Simulation summary

We ran LDA on bcc indium metal and found that its DOS within ~0.4 eV of EF is 0.447 states/eV per atom, its isotropically averaged Drude plasma energy is 10.93 eV and its mean ρ0 × λ over crystal directions is 6.587 10⁻¹⁶ Ω m². When In (I4/mmm) is measured, the plasma energy is 10.9 eV (unrestricted Drude plus two-Lorentz fit).
We ran PET-OMAD-S (machine-learned potential) on bismuth substituting for selenium (Bi_{Se}) (site 1 of 3) in Pb2S3Se3Sn4 in Pm (1/6 substitution) and found that its substitutional energy is 1.6 eV.
When the (11-20) surface plane of C2SiTa in R3m (9.6 Å thick film) is calculated with PBEsol, the nearest-neighbor distance averaged over all atoms is 1.907 Å, the slab thickness d between the centres of the outermost atoms is 8.171 Å and the minimum atomic pair distance r_min is 1.806 Å.
We ran PBEsol on a neutral missing carbon atom (v_{C}) in rock-salt tantalum monocarbide (Ta-rich limit, 32-atom supercell) (remark: doubtful) and found that its defect formation enthalpy ΔHf is -0.7 eV.
When a neutral missing germanium atom (v_{Ge}) (site 3 of 5) in ordered Ge2.5Si0.5N4 in Pm (simulation box of 28 atoms) is calculated with HSE06 (remark: doubtful), the calculated maximum bandgap in the neighbourhood of the Fermi energy is 1.434 eV.
We ran r2SCAN on a two-dimensional structure of MoSSe in P63mc (2 ML) and found that its harmonic average of the effective mass of holes over crystal directions is 1.123 m_e.
We ran PBE on N3Nb2Ta in R32 and found that its bulk modulus B0 is 321 GPa.
When neutral interstitial fluorine (F_{i}) in bct carbon in I4/mmm (relative to the pure elements, supercell of 32 atoms) is calculated with SevenNet-l3i5 (machine-learned potential), the defect formation enthalpy ΔHf is 5.0 eV.
We ran PBE on AlAs2In2P in Cm (remark: without LO-TO splitting) and found that its highest phonon wavenumber at q = 0 (without LO–TO splitting) is 394 cm^-1.
When Al3Ga2InN6 in P1 is calculated with PET-MAD-S 1.6+D3(BJ) (machine-learned potential), the mixing enthalpy with respect to R3 InGa5N6 and R3 InAl5N6 is 3.573 meV/atom.
We ran PBE on Hf2O8SiSn in I-4m2 and found that its average electron effective mass is 0.58 m_e.
When bismuth substituting for sulfur (Bi_{S}) (next to 4 Zn) in ordered Hg0.25Zn0.75S in P-4m2 (at a (001) biaxial strain of +1.2% (ordered structure's axes), site fraction 1/16) is calculated with PBE+D4 (remark: doubtful), the net spin magnetisation per cell is 0.333 Bohr magnetons and the maximum site-projected spin moment is 0.102 Bohr magnetons.
We ran PBE on a two-dimensional structure of ordered As2Se1.5S1.5 and found that its nearest-neighbor distance averaged over all atoms is 2.333 Å, its thickness between the outermost atoms is 2.763 Å, its a is 4.535 Å, its length of lattice vector b is 11.72 Å, its mean bond length at the Se site for 2-fold coordination is 2.443 Å and its mean bond length at the S site for 2-fold coordination is 2.298 Å.
When the (11-20) surface of InGaMgO4 in R3m (6.8 Å film) is calculated with LDA (remark: doubtful: it includes the strain energy of another functional's geometry), the surface formation energy is 1.5 J/m^2.
When ordered HgTe0.75S0.25 in P-43m is calculated with r2SCAN, the maximum zone-centre vibrational frequency of the computational cell is 210.9 cm^-1 and the mixing enthalpy with respect to F-43m HgTe and F-43m HgS is 23.27 meV/atom.
When a two-dimensional structure of Pb4SSe2Te is calculated with r2SCAN (remark: doubtful), the ionization potential is 4.7 eV.
We ran PBEsol on Nd substituting for La in Mg3La in Fm-3m (1 in 8) and found that its a is 7.420 Å, its average distance from the dopant site to its 8 nearest neighbors is 3.185 Å and its ΔV_atom/V_atom is -0.280 %.
When the (010) surface of SnSi5 in Imm2 (11.9 Å film, hydrogen-capped) is calculated with HSE06, the calculated electronic band gap is 1.2 eV.
When the (001) surface plane of ε-iron monosilicide (11.1 Å thick film) is calculated with r2SCAN (remark: doubtful), the work function is 4.6 eV.
We ran PBEsol on Li2ZrRh4Bi in R-3m and found that its DOS within ~0.4 eV of EF is 0.320 states/eV per atom.
We ran LDA on a neutral Na vacancy in NaFeAs in P4/nmm (24-atom cell) and found that its DOS within ~0.4 eV of EF is 0.617 states/eV per atom.
When the (0001) surface plane of alpha-quartz germanium oxide (9.5 Å thick film) is calculated with PBE+D3(BJ), the calculated lowest direct band-gap energy E_dir is 3.488 eV. Experimentally, bulk GeO2 (hexagonal, quartz type, P3121) has a band gap of 6.6 eV.
We ran PBE on B substituting for C in Si2CGe in P3m1 (1 in 9) and found that its a is 3.470 Å, its c is 6.008 Å, its average distance from the dopant site to its 4 nearest neighbors is 2.083 Å and its ΔV_atom/V_atom is 0.647 %.
When the (111) surface of LuPd3 in Pm-3m (4.6 Å film) is calculated with rev-vdW-DF2 (remark: doubtful: it includes the strain energy of another functional's geometry), the surface formation energy is 1.7 J/m^2.
When AgAlNi in I4mm is calculated with PBE, the DOS within ~0.4 eV of EF is 0.404 states/eV per atom.
We ran PBE+D3(BJ) on a sheet of MoSTe in Cm (2 layers) and found that its cleavage energy Ecl is 0.5 J/m^2.
When Te substituting for Br in Li4Br3Cl in Pm-3m (1 in 12) is calculated with PBE, the net spin magnetisation per cell is 0.997 Bohr magnetons and the maximum site-projected spin moment is 0.394 Bohr magnetons.
We ran PBEsol on a (001) slab of Co3Pd2 (thickness ≈ 8 Å, indexed as {210} in the underlying cubic cell) and found that its a is 3.655 Å, its length of lattice vector b is 8.175 Å, its nearest-neighbor distance averaged over all atoms is 2.441 Å and its thickness between the outermost atoms is 7.267 Å.
We ran PBE on a neutral C vacancy (site 3 of 6) in PbSi5C6 in P3m1 (36-atom cell, from the pure elements) and found that its defect formation enthalpy ΔHf is 2.5 eV.
When the (101) surface of tetragonal BaFe2As2 in I4/mmm (3.8 Å film) is calculated with PET-OMat-S (machine-learned potential), the surface formation energy is 0.8 J/m^2.
When Td-tungsten(IV) selenide is calculated with PBE+D3(BJ), the cell volume per atom is 20 Å^3/atom. Experimentally, WSe2 (P63/mmc) has a volume of 20.26 Å³/atom (diffraction).
When a two-dimensional structure of As2CrI2Mo is calculated with optB88-vdW (remark: doubtful: the cells may differ in a second way, such as a distortion that only some of them made, so their differences needn't come from the stated change), the DOS within ~0.4 eV of EF is 0.452 states/eV per atom, the spin polarisation near the Fermi level is 2.81 % and the maximum site-projected spin moment is 2.812 Bohr magnetons.